Simulation summary

Task: estimate the PBE result for the (100) surface of ZrCoH3 [Cmcm] (5.3 Å film).
Answer: net moment 0.1 μB/atom

Task: estimate the PBE result for a (110)-oriented AgCoFe₂ surface [Pmmm] (4.3 Å film).
Answer: net moment 1.9 μB/atom

Task: estimate the rVV10 result for a sheet of MnNiCl2Br2 [C2/m] (2 layers).
Answer: net moment 1.2 μB/atom

In the lab, Ni0.5Pt0.5 (alloy, Fm-3m) shows a saturation moment per atom of 0.22 μB (average moment per atom).
Task: estimate the PBE result for NiPt [R3̄m].
Answer: net moment 0.5 μB/atom

Q: What does PBE give for AlFe [Pm-3m]?
A: The net moment is 0.3 μB/atom.

Q: What does PBEsol give for a (110)-oriented L10 FePt surface (9.5 Å film)?
A: The net moment is 1.7 μB/atom.

Q: What does LDA give for a (001)-oriented slab of CoPt (about 9 Å thick ({311} on the underlying cubic axes), with Ni for the outermost Pt)?
A: The net moment is 1.1 μB/atom.

Q: What does PBEsol give for a (001)-oriented Ge₂MnNi₂ surface [Cmcm] (9.9 Å film)?
A: The net moment is 0.7 μB/atom.

Q: What does LDA give for a (100)-oriented rutile chromium(IV) oxide surface (4.4 Å film)?
A: The net moment is 0.7 μB/atom.

Task: estimate the rSCAN result for AsMnO₃ [R3m].
Answer: net moment 0.8 μB/atom

Task: estimate the PBEsol result for a (110)-oriented L10 iron palladium surface (9.4 Å film).
Answer: net moment 1.7 μB/atom

Q: What does r2SCAN+rVV10 give for a 2D sheet of S₄VZr?
A: The net moment is 0.2 μB/atom.

Q: What does r2SCAN give for a (010)-oriented Fe₂H₂TiZr surface [Amm2] (9.0 Å film) (remark: doubtful)?
A: The net moment is 0.3 μB/atom.

Q: What does LDA give for a (101)-oriented Ge₂LaMn₂ surface [I4/mmm] (11.4 Å film)?
A: The net moment is 0.9 μB/atom.

Q: What does PBE give for a 2D sheet of NiPS₂Se (remark: not the ground state)?
A: The net moment is 0.4 μB/atom.

Task: estimate the PBEsol result for a (101)-oriented Co₅Ge₂Si₃ surface [P4/mmm] (10.8 Å film).
Answer: net moment 0.1 μB/atom